DFT results

compound & symmetry & system & method & result & experiment \\
\hline
P4O6S2 & C2/c & - & r²SCAN+D4 & net magnetic moment μ 0.0 μB/atom & - \\
rhombohedral ordered Ta$_{1.5}$Nb$_{0.5}$Os$_2$Ga & R$\bar{3}$m, #166 & - & r2SCAN & formation energy per atom -0.4 eV/atom & - \\
tetragonal manganese silicon nitride & P4$_1$2$_1$2, #92 & transition: Néel & r²SCAN fit to orders, Monte Carlo & T_N (fit to magnetic configurations) 397 K & MnSiN2 (Pna21): Néel temperature 490 K \\
orthorhombic calcium ferrate(IV) & Imma, #74 & - & r²SCAN+U & site magnetic moment (max.) 3.48 Bohr magnetons; saturation magnetization 0.87 T; Fermi-level spin polarization magnitude 100 % & CaFeO3 (Pnma): ordered moment 3.5 μB (for Fe, the larger of two Fe moments, in a spiral model, at 15 K, by neutron diffraction, on a powder) \\
CsCr2F6 & P212121 & - & r²SCAN+U & volumetric mass density 3.58 g/cc & - \\
cubic AgLiF$_6$ & Fm$\bar{3}$m, #225 & - & PBE & volumetric mass density 3.00 g/cc; E$_{compound}$ − E$_{competing}$ phases 31 meV atom⁻¹; E$_{coh}$ 2.66 eV/atom & - \\
RbAgBi2Se4 & R3m & - & r²SCAN+rVV10 & formation energy per atom -0.6 eV/atom & - \\
tetragonal TaAg$_2$NaTe$_4$ & I$\bar{4}$2m, #121 & - & r²SCAN+rVV10 & atomic volume 30 Å^3/atom & - \\